Calculations on TaAu (P4/mmm) with OFR2 yield a density of states within about 0.2 eV of the Fermi energy of 0.635 states/eV per atom and a Fermi velocity averaged over the Fermi surface of 6.435 10⁵ m/s.
Calculations on La1 Rb1 Se2 (R-3m) (on the lattice of RbLaS2) with DFT (PBEsol) yield a calculated minimum direct band gap of 2.170 eV.
Experiment gives ScCuO2 (R-3m) an optical gap of 3.88 eV (3-layer polytype, powder, UV-vis absorption spectra). Calculations on rhombohedral ScCuO<sub>2</sub> with AM05 yield a calculated band gap of 2.3 eV.
With r2SCAN meta-GGA, we obtain for In<sub>4</sub>BNP<sub>4</sub> (R3m, rhombohedral) an a-axis length of 3.862 Å, a lattice constant c of 48.19 Å, a ρ of 4.867 g cm⁻³ and a mean nearest-neighbour (NN) spacing of 2.270 Å.
With r2SCAN meta-GGA, we obtain for PdCuPTe2 (Cmc21) a formation energy per atom of -0.2 eV atom⁻¹.
With MACE-MPA-0 (machine-learned potential), we obtain for B5N2PAs2 (R3m) an average volume per atom of 10 Å^3/atom.
With HISS, we obtain for Hf<sub>3</sub>NiO (Cmcm, orthorhombic) a density of states within about 0.2 eV of the Fermi energy of 0.424 states/eV per atom.
Calculations on Ti3Te2Se (R32) with PET-OMat-S (machine-learned potential) yield a lowest optical-branch frequency at the BZ center (negative for an imaginary mode) of 112.6 cm-1.
Calculations on Y<sub>3</sub>RuSn<sub>3</sub>Ge<sub>2</sub> (P-62m, hexagonal) (uniaxial strain ∥ [1-100]: +1.5%, transverse dimensions constant) with HSE06 hybrid DFT yield a calculated band gap of 0.0 eV.
Calculations on Cd<sub>3</sub>HgS<sub>4</sub> (R3m, rhombohedral) ((11-20)-plane biaxial strain: +1%) with r2SCAN meta-GGA yield a strong optical absorption onset E<sub>onset</sub> at 10 μm⁻¹ of 2.590 eV, a power reflection coefficient at 589 nm of 19.85 %, a real refractive index (589 nm) of 2.571, an extinction coefficient k at 589 nm of 0.279, a real refractive index (193 nm) of 2.237 and an extinction coefficient k at 193 nm of 1.720.
With HISS, we obtain for VZnHgGa (I4/mmm) a calculated band gap of 0.0 eV.
With DFT (PBEsol), we obtain for U<sub>2</sub>RhCd<sub>8</sub> (P4/mmm, tetragonal) an average volume per atom of 22 Å^3/atom.